Calculated properties

| Compound | Symmetry | System | Method | Remark | Mean atomic volume [Å3/atom] | experiment |
|---|---|---|---|---|---|---|
| ordered Sn₀.₃₇₅Si₀.₁₂₅Ge₀.₅ | P-43m, cubic | - | SOGGA11 | - | 26.6 | - |
| VCr2 | Fd-3m | - | MS2 | - | 12.3 | - |
| Fe₂Hf₃Ni | P4/mmm, tetragonal | - | HSE | - | 15.6 | - |
| Ga₂GdIr₆Y₃ | R3m, rhombohedral | - | SevenNet-l3i5 (machine-learned potential) | - | 18.2 | - |
| InLaSi | P6₃/mmc, hexagonal | - | PET-OMat-S (machine-learned potential) | - | 25.5 | - |
| RhZr | Cmcm, orthorhombic | - | GGA-PBEsol | - | 17.6 | RhZr (Pm-3m): volume 17.89 Å³/atom (diffraction) |
| Ir₂Mg₃Rh | P4/mmm, tetragonal | - | MS-B86bl | - | 14.9 | - |
| BeMg₃Se₂Te₂ | Pmm2, orthorhombic | - | r²SCAN | - | 27.2 | - |
| LaRhPoO6 | P312 | - | HSE | - | 14.3 | - |
| AgCaZn₂ | R3m, rhombohedral | - | GGA-PBEsol | - | 20.6 | - |
| Al₄BaGa₂ | Cmmm, orthorhombic | - | r²SCAN+SOC | - | 21.1 | - |
| kesterite-type CuLi₂PS₄ | - | - | WC | - | 18.6 | - |
| Ag₂GeSSe₂ | Imm2, orthorhombic | - | HSE | - | 24.6 | - |
| AgCuGeS₂Te | Cm, monoclinic | - | GGA-PBEsol | - | 22.2 | - |
| Fe₂PdPt | P4/mmm, tetragonal | (001) plane strained biaxially by +0.8% | GGA-PBEsol | - | 13.4 | - |
| Ag₂AsO₈PSr₂ | Amm2, orthorhombic | +2% strain applied along the [010] axis | PET-MAD-S 1.6 (machine-learned potential) | - | 14.8 | - |
| LuGaO3 | Imma | - | GGA-PBEsol | - | 10.9 | - |
| K₃P | P6₃/mmc, hexagonal | (0001) plane strained biaxially by +1.2% | GGA-PBEsol | - | 35.0 | - |
| Cd₃GaIn₂P₃Se₃ | Cm, monoclinic | - | GGA-PBEsol | - | 25.6 | - |
| Ca₅Se₆Sr | C2/m, monoclinic | - | PET-OMat-S (machine-learned potential) | - | 27.3 | - |
| HfSeTe | P3m1, trigonal | - | SCAN+rVV10 | - | 27.8 | - |
| Al₄CuIr₂Ru | P4mm, tetragonal | - | GGA-PBEsol | - | 13.2 | - |
| ordered In₀.₇₅Ga₀.₂₅Se | R3m, rhombohedral | (0001) plane strained biaxially by +1.5% | r²SCAN+D3(BJ)-ATM | - | 29.0 | - |
| S₄SnZr | P-3m1, trigonal | 2:2 superlattice | DFT-LDA | - | 21.3 | - |
| B1 BeO | - | - | SevenNet-l3i5 (machine-learned potential) | - | 6.1 | BeO (P63mc): volume 6.90 Å³/atom (diffraction) |
| ordered Ga₀.₄Sc₀.₄Al₀.₂N | R3m, rhombohedral | at a pressure of 3 GPa | GGA-PBEsol | - | 9.8 | - |
| SrMoO4 | Cmcm | - | GGA-PBEsol | - | 16.3 | SrMoO4 (I41/a): volume 14.59 Å³/atom (diffraction) |
| SrLuO4 | Cm | - | GGA-PBEsol | - | 13.9 | - |
| ClHI₂Rb₄ | Cmmm, orthorhombic | - | GGA-PBEsol | - | 42.6 | - |
| Mo₂Nb₃Ru | P4/mmm, tetragonal | - | r²SCAN | - | 16.4 | - |
| Cu₃O₄U | I4/mmm, tetragonal | - | MACE-MPA-0 (machine-learned potential) | doubtful: it relaxed to a cell whose proportions differ from the given one's by over 8% | 11.9 | - |
| BiF₄Fr₂H₂Rb | I4/mmm, tetragonal | - | SCAN+rVV10 | - | 23.1 | - |